Calculated properties

Task: estimate the PBE0 result for MoCrS<sub>4</sub> (space group P-6m2, #187).
Answer: theoretical max. energy gap near E<sub>F</sub> 1.200 eV and theoretical HOMO-LUMO energy gap ΔE<sub>HL</sub> 1.200 eV

Q: What does revPBE+D3(BJ) give for a substitutional Cd impurity at the In site in ordered In<sub>0.5</sub>Al<sub>0.5</sub>N (space group Pmc2<sub>1</sub>, #26) (+0.8% biaxial strain in the (001) plane (indexed on the ordered cell), 1 in 8)?
A: The theoretical max. energy gap near E<sub>F</sub> is 1.186 eV and the theoretical HOMO-LUMO energy gap ΔE<sub>HL</sub> is 0.000 eV.
As measured, In0.5Al0.5N (alloy, wurtzite, P63mc) has an optical gap of 2.56 eV (film, sputtered on sapphire, degenerate n-type 10^20-10^21 cm-3, Burstein-Moss shifted).

Q: What does PBEsol give for CaCdO2 (space group P4/mmm)?
A: The theoretical max. energy gap near E<sub>F</sub> is 0.353 eV and the theoretical HOMO-LUMO energy gap ΔE<sub>HL</sub> is 0.353 eV.
As measured, Cd0.5Ca0.5O (alloy, Fm-3m) has an optical gap of 2.83 eV.

Q: What does HSE06 give for Si (space group R-3m) (under +1% of biaxial strain in the (111) plane) (remark: doubtful: the k-points may have missed a band edge, or a crossing of bands)?
A: The theoretical max. energy gap near E<sub>F</sub> is 1.187 eV and the theoretical HOMO-LUMO energy gap ΔE<sub>HL</sub> is 1.187 eV.
As measured, unstrained Si (cubic, Fd-3m) has a band gap of 1.12 eV (298 K).

Task: estimate the PBE result for a neutral Se interstitial in rock-salt CaSe (space group Fm-3m) (32-atom cell).
Answer: theoretical max. energy gap near E<sub>F</sub> 1.985 eV and theoretical HOMO-LUMO energy gap ΔE<sub>HL</sub> 1.985 eV
In experiments on undoped CaSe (NaCl type, Fm-3m), the band gap is 3.85 eV (single crystal, 2 K, indirect, X conduction band to Gamma valence band).

Task: estimate the PBEsol result for Hf<sub>2</sub>N<sub>2</sub>O (space group I4/mmm, #139).
Answer: theoretical max. energy gap near E<sub>F</sub> 1.838 eV and theoretical HOMO-LUMO energy gap ΔE<sub>HL</sub> 1.838 eV

Q: What does r2SCAN give for Cd8SSe7 (space group Pm)?
A: The theoretical max. energy gap near E<sub>F</sub> is 1.262 eV and the theoretical HOMO-LUMO energy gap ΔE<sub>HL</sub> is 1.262 eV.

Q: What does PBEsol give for a neutral La vacancy (site 1 of 3) in La3YO6 (space group P3m1) (40-atom cell)?
A: The theoretical max. energy gap near E<sub>F</sub> is 3.572 eV and the theoretical HOMO-LUMO energy gap ΔE<sub>HL</sub> is 0.000 eV.

Q: What does PBE give for the neutral Ge vacancy in ordered ZnSn<sub>0.5</sub>Ge<sub>0.5</sub>O<sub>3</sub> (space group R3, #146) (40-atom host supercell)?
A: The theoretical max. energy gap near E<sub>F</sub> is 1.313 eV and the theoretical HOMO-LUMO energy gap ΔE<sub>HL</sub> is 0.000 eV.

Task: estimate the PBE result for a neutral Ge-on-Si antisite in SiGe (space group Cmc21) (under +2.4% of biaxial strain in the (10-10) plane, 32-atom cell) (remark: doubtful: the pseudopotential, basis or grid may have caused an error).
Answer: theoretical max. energy gap near E<sub>F</sub> 0.200 eV and theoretical HOMO-LUMO energy gap ΔE<sub>HL</sub> 0.200 eV
When Si0.5Ge0.5 (alloy, amorphous) is measured, the optical gap is 1.43 eV (film, hydrogenated a-Si,Ge:H, about 50 at.% Ge, magnetron sputtered, Tauc plot).

Task: estimate the LDA result for ordered WS<sub>0.5</sub>Se<sub>0.5</sub>Te (space group P3m1, #156).
Answer: theoretical max. energy gap near E<sub>F</sub> 0.434 eV and theoretical HOMO-LUMO energy gap ΔE<sub>HL</sub> 0.434 eV

Task: estimate the r2SCAN0 result for Mg4Zn2O5Cl (space group P3m1) (far pair) (remark: doubtful).
Answer: theoretical max. energy gap near E<sub>F</sub> 2.959 eV